hexagonal Mn$_{3}$Ge (#194), Be$_{\mathrm{Ge}}$ center, 25% Be by HSE → mean density of states in a window of roughly ±0.4 eV centred on E$_{F}$ 0.487 states/eV per atom, spin polarization near E$_{F}$ -49.52 %, total spin magnetic moment of the cell 50.31 μB, largest on-site spin moment 4.295 μB
Ti2Ge (I4/mcm) by LDA → mean density of states in a window of roughly ±0.4 eV centred on E$_{F}$ 0.709 states/eV per atom
Al2BPAs2 (P3m1) by GGA-PBEsol → aggregate shear-wave velocity V$_{S}$ 3.579 km/s, Debye characteristic temperature from elastic data 444.8 K
orthorhombic SnSeTe(110) surface (#62), 7.8 Å film by GGA-PBEsol → surface energy γ 0.29 J m⁻²
Mg$_{3}$PdIn, thin (001)-oriented layer, about 9 Å thick (on the ordered crystal's own axes), with Sn for the outermost In by TM (remark: doubtful) → vacuum work function 4.06 eV
linzhiite (iron disilicide), Sb$_{\mathrm{Si}}$ center, 1 in 36 by GGA-PBEsol → substitutional energy 2.27 eV
TaVCrC2 (R3m), (11-20) surface, 5.9 Å film by HISS (remark: doubtful: it includes the strain energy of another functional's geometry) → surface energy γ 2.35 J m⁻²
HfTiV2Se8 (C2/m) by vdW-DF-cx → mean density of states in a window of roughly ±0.4 eV centred on E$_{F}$ 0.543 states/eV per atom, spin polarization near E$_{F}$ 62.80 %, largest on-site spin moment 1.295 μB
monoclinic SnPtSSe$_{3}$ (#8) by vdW-DF2 (remark: doubtful: the gap is so narrow that the bands may be crossed or inverted) → computed lowest direct band-gap energy E$_{dir}$ 0.441 eV
tetragonal Nb$_{5}$Pd$_{2}$(100) surface (#139), 8.2 Å film by HSE (remark: doubtful: it includes the strain energy of another functional's geometry) → surface energy γ 2.45 J m⁻²
MnB4 (Pnnm), (010) surface, 13.3 Å film by mBEEF (remark: doubtful) → vacuum work function 5.88 eV
LaAu2ZnAl2 (P-3m1), (11-20) surface, 6.6 Å film by GGA-PBEsol → surface energy γ 1.18 J m⁻²
rutile MgF2 (P42/mnm), (110) surface, 9.8 Å film by HSE → computed lowest direct band-gap energy E$_{dir}$ 8.139 eV; vs measured: bulk MgF2 (P42/mnm): band gap = 12.4 eV (reflectance)
trigonal LaCuIn (#157), Ga$_{\mathrm{In}}$ center, 1 in 9 by GGA-PBEsol → substitutional energy 0.00 eV
monoclinic MgZn$_{3}$O$_{4}$(010) surface (#11), 7.5 Å film by r²SCAN → ionization potential (IP) 4.94 eV
cubic FeCoNi$_{6}$ (#225) by MACE-MPA-0 (machine-learned potential) → Hill-averaged shear modulus G$_{H}$ 105.9 GPa, Young's modulus (Voigt–Reuss–Hill average) 273.1 GPa, elastic stiffness c11 311.8 GPa, elastic stiffness c12 167.5 GPa, elastic stiffness c44 137.0 GPa, maximum zone-centre vibrational frequency of the computational cell 288.4 cm⁻¹
BaSr4O5 (C2/m), (010) surface, 3.7 Å film by r²SCAN+D4 → computed lowest direct band-gap energy E$_{dir}$ 2.301 eV
orthorhombic YTaO$_{4}$ (yttrium orthotantalate) (#31), (100) face, 10.6 Å film by r²SCAN+SOC (remark: doubtful: the cells may differ in a second way, such as a distortion that only some of them made, so their differences needn't come from the stated change) → computed lowest direct band-gap energy E$_{dir}$ 3.241 eV; vs measured: bulk YTaO4 (C2/c): optical gap = 5.0 eV (single crystal, absorption edge from Tauc plots of polarized transmittance)
tetragonal Ta$_{4}$Ru$_{5}$Zn (#123) by PET-OMat-S (machine-learned potential) → B$_{0}$ 221 GPa
trigonal SrAlSi$_{2}$ (#164) by r²SCAN+SOC → mean density of states in a window of roughly ±0.4 eV centred on E$_{F}$ 0.170 states/eV per atom
tetragonal NbPt$_{12}$Al$_{3}$ (#123), neutral V$_{\mathrm{Al}}$ center (site 2 of 2), 32-atom cell, from the pure elements by PET-MAD-S 1.6 (machine-learned potential) → formation energy E$_{f}$ 3.28 eV
tetragonal Sc$_{5}$As$_{4}$Se (#87) by HISS → mean density of states in a window of roughly ±0.4 eV centred on E$_{F}$ 0.191 states/eV per atom
tetragonal CoNi$_{2}$Zn(100) surface (#139), 7.1 Å film by LDA → net spin moment 0.60 μB/atom
hexagonal NbMoAlC (#186), neutral Al$_{\mathrm{Nb}}$ center, 32-atom cell, from the pure elements by r²SCAN+SOC (remark: doubtful: it includes the strain energy of another functional's geometry) → formation energy E$_{f}$ 1.54 eV